Calculations on K8Pb3MgCl16 (space group No. 12) with DD-r2SCANH with spin-orbit coupling yield a calculated band gap of 5.7 eV.
With HSE06 hybrid DFT, we obtain for CdTe2 (space group No. 205) a calculated band gap of 1.1 eV. As measured, CdTe2 (Pa-3) has a band gap of 1.08 eV (film, indirect gap).
With HSE06 hybrid DFT, we obtain for CsErW2O8 (space group No. 15) (remark: 4f levels left out) a calculated band gap of 4.9 eV.
With rev-vdW-DF2, we obtain for BaSnF4 (space group No. 129) a calculated band gap of 3.6 eV.
With HSE06 hybrid DFT, we obtain for Ti3Sb4O12 (space group Ccc2) a calculated band gap of 3.6 eV.
With G0W0 with spin-orbit coupling, we obtain for spinel Mg2GeO4 a calculated band gap of 6.6 eV. Experimentally, Mg2GeO4 (spinel, Fd-3m) has an optical gap of 5.1 eV (film, spectroscopic ellipsometry).
With G0W0 with spin-orbit coupling, we obtain for Ag2ZnGeTeS3 (space group No. 1) a calculated band gap of 1.9 eV.
Calculations on Bi2GeO5 (space group No. 12) with HSE06 hybrid DFT yield a calculated band gap of 3.9 eV. Experimentally, Bi2GeO5 (orthorhombic, Cmc21) has an optical gap of 3.35 eV (powder, nanostructure, from absorption edge near 370 nm, nanosheet microflowers, UV-vis diffuse reflectance).
Calculations on ScNbO4 (space group No. 15) with HSE06 hybrid DFT yield a calculated band gap of 5.0 eV. Experimentally, ScNbO4 (monoclinic wolframite-type, P2/c) has a band gap of 4.8 eV (powder, UV-vis diffuse reflectance).
With HSE06 hybrid DFT, we obtain for InGa7O12 (space group P-1) a calculated band gap of 3.9 eV.
With HSE06 hybrid DFT, we obtain for Bi2MnSe4 (space group R-3m) a calculated band gap of 1.1 eV.
With HSEsol, we obtain for LaScSe3 (space group No. 62) a calculated band gap of 0.5 eV.
With HSE06 hybrid DFT, we obtain for BaTi(AsO4)2 (space group C2/m) a calculated band gap of 4.4 eV.
With HSE06 hybrid DFT, we obtain for Be15CrO16 (space group No. 8) a calculated band gap of 3.6 eV.
With HSE06 hybrid DFT, we obtain for K4SnCl6 (space group No. 167) a calculated band gap of 4.5 eV.
With HSE06 hybrid DFT, we obtain for CaHfN2 (space group No. 141) a calculated band gap of 1.1 eV.
With G0W0 with spin-orbit coupling, we obtain for Sb8Se9S3 (space group No. 2) a calculated band gap of 1.5 eV.
Calculations on AlTaO4 (space group No. 12) with DD-RSH-CAM with spin-orbit coupling yield a calculated band gap of 7.5 eV.
Calculations on Ba2Hf7O16 (space group No. 148) with r2SCAN meta-GGA yield a calculated band gap of 4.6 eV.
With r2SCAN meta-GGA, we obtain for Ta8N13 (space group No. 25) (no spin) a calculated band gap of 0.0 eV.
Calculations on BaSr7Al12O24Se2 (space group No. 160) with HSE06 hybrid DFT yield a calculated band gap of 4.0 eV.
With HSE06 hybrid DFT, we obtain for Tl2Ag2GeTe4 (space group Fmm2) a calculated band gap of 0.7 eV.
Calculations on Rb3Mg2Br7 (space group No. 139) with HSE06 hybrid DFT yield a calculated band gap of 4.5 eV.
With HSE06 hybrid DFT, we obtain for Ba3Ge2Se7 (space group No. 14) a calculated band gap of 2.6 eV.
With HSE06 hybrid DFT, we obtain for BaMg2P2 (space group No. 164) a calculated band gap of 1.8 eV.
With HSE06 hybrid DFT, we obtain for PbNi7C32O32 (space group No. 1) a calculated band gap of 1.4 eV.
With r2SCAN meta-GGA, we obtain for As2O5 (space group No. 15) (no spin) a calculated band gap of 2.8 eV.
With r2SCAN+U, we obtain for spinel CdCr2O4 (space group No. 227) a calculated band gap of 2.5 eV.
Calculations on B1 RbCl with HSE06 hybrid DFT yield a calculated band gap of 6.3 eV. When it is measured, the band gap is 8.2 eV (rocksalt, 80 K, direct, Γ15(3/2)-Γ1 interband threshold, optical absorption).
With HSE06 hybrid DFT, we obtain for Ag24S8ClF7 (space group No. 146) a calculated band gap of 1.6 eV.
With HSE06 hybrid DFT, we obtain for Al2O3 (space group Pna21) a calculated band gap of 7.0 eV. In experiments on Al2O3 (α, R-3c), the band gap is 8.8 eV (300 K).
Calculations on ZrGeTe3 (space group No. 148) with HSE06 hybrid DFT yield a calculated band gap of 0.3 eV.